At the r²SCAN level, Mo2W (P-3m1) shows an atomic volume of 15.8 Å³/atom. According to rSCAN, AuCrO2 (R-3m) (remark: not the ground state) has an atomic volume of 12.0 Å³/atom. At the GGA-PBEsol level, Hg2Sn4Se3Te3 (P2/m) (at 4 GPa) shows an atomic volume of 25.8 Å³/atom. In experiments on unstrained Si2N2O (Cmc21), the volume is 11.70 Å³/atom (diffraction). According to GGA-PBEsol, sinoite (Si2N2O) (+2% biaxial strain in the (001) plane) has an atomic volume of 12.4 Å³/atom.